Simulation summary

- PbCu3O2Se2 in Fmm2: SevenNet-l3i5 (machine-learned potential) wavenumber of the lowest-lying optical phonon at the Brillouin zone centre (negative if imaginary) 13.18 1/cm
- FeNi$_{3}$ in Pmmm: PBEsol+DMFT largest long-lived d-shell local moment in the paramagnetic state 2.410 Bohr magnetons, maximum instantaneous local moment of a d shell 2.686 Bohr magnetons
- cadmium diphosphide (CdP$_{2}$) in Pna2$_{1}$, under biaxial strain of +1% in the (100) plane: PET-MAD-S 1.6 (machine-learned potential) V/N 23.6 Å3/atom; vs experimental value: unstrained CdP2 (Pna21): volume = 23.07 Å³/atom (diffraction)
- Ga$_{3}$InN$_{3}$Sb in Cm: r2SCAN formation enthalpy -0.14 eV atom⁻¹
- Ag$_{3}$AlS$_{4}$ in Fmm2: HSE06 DOS within ~0.4 eV of E$_{F}$ 0.516 states/eV per atom
- Ni$_{2}$TaZn$_{3}$ in P4/mmm: PBEsol (remark: without LO-TO splitting) highest-frequency Γ mode without LO–TO splitting 251 1/cm
- WIr2Co in I4/mmm: HSE06 V/N 13.9 Å3/atom
- Hg$_{2}$Pb$_{2}$SSe$_{3}$ in Cm: LDA (remark: doubtful: the gap is so narrow that the bands may be inverted) electron effective mass m* 0.18 m_e
- SnSe2 in R-3m, +3% uniaxial strain along [11-20]: rev-vdW-DF2 computed energy gap 0.00 eV; vs experimental value: unstrained SnSe2 (P-3m1): optical gap = 1.21 eV (300 K, piezoreflectance)
- CdClI in P2$_{1}$/m, under uniaxial strain of +2.4% in the [001] direction: rev-vdW-DF2 V/N 31.9 Å3/atom
- FeMg$_{6}$O$_{2}$S$_{6}$ in I4/mmm: HSE06 largest on-site spin moment 2.254 Bohr magnetons
- CoNi$_{2}$Se$_{4}$ in C2/m, under biaxial strain of +1% in the (010) plane: r2SCAN distance from Co to its farthest first-shell neighbor 2.788 angstrom, perpendicular strain ε$_{⊥}$ along the (010) normal -0.878 %
- AlLaZn$_{3}$ in I4mm, pressurized to 2 GPa: SevenNet-0 (machine-learned potential) V/N 19.7 Å3/atom
- Fr$_{8}$Te$_{8}$TiZr in Amm2: r2SCAN formation enthalpy -1.21 eV atom⁻¹
- Fe$_{9}$Ge in C2/m: MS0 DOS within ~0.2 eV of E$_{F}$ 0.620 states/eV per atom, spin polarisation in the vicinity of the Fermi level 7.13 %, largest on-site spin moment 2.386 Bohr magnetons
- Nb$_{5}$Si$_{8}$Zr$_{3}$ in Pm: mBEEF (remark: doubtful: it includes the strain energy of another functional's geometry) formation enthalpy -0.64 eV atom⁻¹